{"compound": "γ-TeO₂", "space_group": "P2₁2₁2₁, no. 19", "system": "ε_[001] = -2%, uniaxial", "experimental value": "TeO2 (P212121): a = 4.343 Å (single crystal, 296 K, single-crystal X-ray diffraction, on the paper's own axes); unstrained TeO2 (paratellurite, P41212): density = 5.99 g/cm³ (298 K)", "method": "HSE", "lattice constant a [Å]": 4.488, "lattice constant b [Å]": 4.972, "lattice constant c [Å]": 8.692, "density [g/cm³]": 5.466, "mean distance to the nearest neighbour [Å]": 1.861, "shortest distance from O to its first shell of neighbours [Å]": 1.848}
{"compound": "Cd₂Mg₂SeTe₃", "space_group": "P3m1, no. 156", "method": "r²SCAN", "lattice constant a [Å]": 4.518, "lattice constant c [Å]": 14.76, "density [g/cm³]": 4.679, "mean distance to the nearest neighbour [Å]": 2.746}
{"compound": "Y₄Au₃Zn", "space_group": "P4/mmm, no. 123", "system": "-2% isotropic strain within the (001) plane", "method": "r²SCAN", "lattice constant a [Å]": 3.512, "lattice constant c [Å]": 14.59, "density [g/cm³]": 9.341, "mean distance to the nearest neighbour [Å]": 3.070, "shortest distance from Au to its first shell of neighbours [Å]": 3.056, "longest distance from Au to its first shell of neighbours [Å]": 3.703}
{"compound": "TaSe₅", "space_group": "Cmcm, no. 63", "method": "r²SCAN+D3(BJ)", "lattice constant a [Å]": 3.517, "lattice constant b [Å]": 13.44, "lattice constant c [Å]": 12.54, "density [g/cm³]": 6.448, "mean distance to the nearest neighbour [Å]": 2.521, "shortest distance from Ta to its first shell of neighbours [Å]": 2.604}
{"compound": "HfTaZr", "space_group": "P3m1, no. 156", "method": "GGA-PBEsol", "lattice constant a [Å]": 4.825, "lattice constant c [Å]": 3.001, "density [g/cm³]": 12.37, "mean distance to the nearest neighbour [Å]": 2.895, "shortest distance from Ta to another atom [Å]": 2.842}
{"compound": "C6H8N2", "space_group": "P21/c", "system": "at 1.5 GPa", "method": "r²SCAN+D3(BJ)", "lattice constant a [Å]": 5.232, "lattice constant b [Å]": 4.734, "lattice constant c [Å]": 10.44, "density [g/cm³]": 1.445, "mean distance to the nearest neighbour [Å]": 1.149, "shortest distance from N to its first shell of neighbours [Å]": 1.330}
{"compound": "ordered ScTe₀.₅S₀.₅", "space_group": "R3m, no. 160", "system": "-1% isotropic strain within the (101̄0) plane", "method": "r²SCAN", "lattice constant a [Å]": 3.825, "lattice constant c [Å]": 20.00, "density [g/cm³]": 4.949, "mean distance to the nearest neighbour [Å]": 2.664, "shortest distance from Te to its first shell of neighbours [Å]": 2.933, "longest distance from Te to its first shell of neighbours [Å]": 2.974}
{"compound": "NaAgI₆", "space_group": "P1̄, no. 2", "system": "-0.75% isotropic strain within the (001) plane", "method": "HSE", "lattice constant a [Å]": 4.702, "lattice constant b [Å]": 7.624, "lattice constant c [Å]": 10.51, "density [g/cm³]": 3.999, "mean distance to the nearest neighbour [Å]": 2.759, "shortest distance from I to its first shell of neighbours [Å]": 2.689}